First-principles data

rev-vdW-DF2 predicts that InS [R3̄m] (remark: without LO-TO splitting) has a highest Γ-point phonon frequency of 285 cm⁻¹. When InS (Pnnm) is measured, the highest zone-centre phonon is 317.6 cm⁻¹ (single crystal, 300 K, Raman scattering).
PET-OMat-S (machine-learned potential) gives HfRh [Cmcm] a mean atomic volume of 17.8 Å³ per atom. As measured, HfRh (Pm-3m) has a volume of 16.80 Å³/atom (diffraction).
r2SCANh gives ordered Cd₀.₅Mg₀.₅S [Pmn2₁] (-2.4% axial strain in the [001] direction) a calculated lowest direct band-gap energy E_dir of 3.155 eV.
HSEsol gives Y2AuPd [Fm-3m] (on the lattice of Y2RhPd) a calculated band-gap energy of 0.00 eV.
PBEsol gives ordered Na₁.₅Li₀.₅Se [P4̄m2] a Voigt–Reuss–Hill shear modulus of 13.32 GPa, an E_VRH of 34.34 GPa, a single-crystal elastic constant C11 of 45.90 GPa, a single-crystal elastic constant C12 of 19.47 GPa and a single-crystal elastic constant C13 of 15.89 GPa.
optB88-vdW gives WRu2Cu [Pmmm] a mean atomic volume of 14.0 Å³ per atom.
HSE06 gives Ge2Si [I41/amd] (+2% biaxial strain in the (110) plane) a calculated band-gap energy of 0.75 eV.
r2SCAN gives GaAl3As3Bi [R3m] a frequency of the lowest Γ-point optical mode (negative values denote imaginary frequencies) of 68.48 cm⁻¹, an average lattice thermal conductivity at room temperature of 25.71 W/(m·K), a 300 K lattice thermal conductivity (LTC) transverse to the c axis of 25.05 W/(m·K), a c-axis component of the lattice thermal conductivity tensor at room temperature of 27.03 W/(m·K) and an average lattice thermal conductivity of the isotopically pure crystal at room temperature of 25.86 W/(m·K).
HSE06 predicts that BiAlTe₃ [P2₁/m] has a mean atomic volume of 38.0 Å³ per atom.
r2SCAN+D3(BJ) predicts that Mg₂HgZn₂S₅ [R3m] (remark: doubtful: it includes the strain energy of another functional's geometry) has a ΔH_f of -1.12 eV per atom.
r2SCAN gives Mo4AlSnC2 [P-6m2] (on the lattice of Nb4AlSnC2) a mean nearest-neighbor separation of 2.357 angstrom and an average distance from the Mo site to its 3 nearest neighbors of 2.151 angstrom.
PET-OMat-S (machine-learned potential) gives InAlPAs [P3m1] (-3% axial strain in the [11̄00] direction) a mean atomic volume of 24.6 Å³ per atom.
r2SCAN gives BaCuO2 [Cmcm] a net magnetic moment μ of 0.25 Bohr magnetons per atom.
DD-r2SCANH gives fluorite-type SrCl₂ [Fm3̄m] a calculated band-gap energy of 8.23 eV. In the lab, it shows a band gap of 7.5 eV.
PET-OMAD-S (machine-learned potential) gives CsCdBiCl6 [P312] a mean atomic volume of 35.2 Å³ per atom.
PBEsol gives SrPbO₃ [C2/m] (remark: doubtful) a static dielectric constant ε_0 of 13.2.